Computed values

[PBEsol] ε-V₂LiO₅: V/N = 11.5 Å3/atom; vs experimental value: V2LiO5 (Cmcm): volume 12.53 Å³/atom (diffraction)
[PBE] MoLaCsO₅ [P4/nmm, tetragonal], P = 3 GPa: V/N = 18.0 Å3/atom